DFT (PBEsol) run on Pt4S3Se3Te2 [Pm], +0.8% uniaxial strain along [010] finished: volume = 20.5 Å³ per atom
DFT (r2SCAN) run on cubic silver oxide, pressure: 2 GPa finished: volume = 17.5 Å³ per atom [measured: Ag2O (Pn-3m) at ambient pressure: volume = 17.50 Å³/atom (diffraction)]